Simulation summary

Eu3Sm2Sb3 [P63/mcm] by PBE+U -> lattice constant a 9.380 Å, lattice constant c 6.827 Å
Hf3TaSe7Te [P3m1] by DFT (PBE) -> computed band gap 0.00 eV
SiGe [Imm2] by DFT (PBE) -> volume 22.1 Å³/atom
FeNi7 [C2/m] by DFT (PBEsol) -> density 9.238 g/cm³, mean distance to the nearest neighbour 2.449 Å, lattice constant a 8.513 Å, lattice constant b 4.914 Å, lattice constant c 4.257 Å, β of the conventional cell 109.6 °
CrCo2Al [Fm-3m], under biaxial strain of +2.4% in the (001) plane by DFT (PBEsol) (remark: doubtful) -> energy relative to the unstrained cell 9.079 meV/atom
Na2ZnBr4 [Pnma] by DFT (PBEsol) -> lattice constant a 14.42 Å, lattice constant b 8.526 Å, lattice constant c 6.699 Å, density 3.475 g/cm³, mean distance to the nearest neighbour 2.551 Å, shortest distance from Na to its first shell of neighbours 2.917 Å [measured: a = 14.463, b = 8.53, c = 6.766 Å (diffraction, on the paper's own axes)]
PtPdNi2Si4 [Pm] by r2SCAN+rVV10 (remark: doubtful: it includes the strain energy of another functional's geometry) -> formation energy -0.51 eV/atom
TaVSe5 [I4mm], pressurized to 1.5 GPa by DFT (PBE) -> volume 36.3 Å³/atom
ZnBe2N2 [P-3m1] by HSE06@PBE -> computed smallest direct gap 4.964 eV
In2Ga2SSe3 [P3m1], -2% biaxial strain in the (0001) plane by hybrid DFT (HSE06) -> computed smallest direct gap 1.800 eV
Rb2LiBiCl6 [P4/mmm] by DFT (r2SCAN) -> electron effective mass 0.23 m_e
1T-PtSe2, under biaxial strain of +1.6% in the (0001) plane by PBE+D3(BJ) (remark: without LO-TO splitting) -> highest zone-center phonon 212 cm-1
BiSbSeTe2, freestanding sheet, -1.5% uniaxial strain along the shortest lattice vector by HSE06@PBE -> ionization potential 5.21 eV
MnFe2 [P-3m1] by PET-OMat-S (machine-learned potential) -> elastic constant C44 51.27 GPa, Poisson's ratio (Hill average) 0.174, longitudinal speed of sound in a polycrystal 4.102 km/s, transverse speed of sound in a polycrystal 2.577 km/s, elastic Debye temperature 380.0 K
CdZnSSe [P3m1], under +2.25% shear between [0001] and [11-20] by HSE06@PBE -> computed band gap 1.42 eV [measured: Cd0.5Zn0.5S0.5Se0.5 (wurtzite, P63mc): band gap = 2.45 eV (film, 300 K, optical transmission)]
WMoS4, sheet, +2% uniaxial strain in its plane, at right angles to a shortest lattice vector by MS2 -> ionization potential 5.93 eV